At the HSEsol level, CrVO4-type InPO4 (space group Cmcm) shows a volume of 11.9 Å³/atom. Experimentally, it has a volume of 11.75 Å³/atom (diffraction). At the r2SCAN+rVV10 level, copper zinc bromide (Cu₂Zn₃Br₈) (space group No. 81) shows a formation energy of -0.75 eV/atom.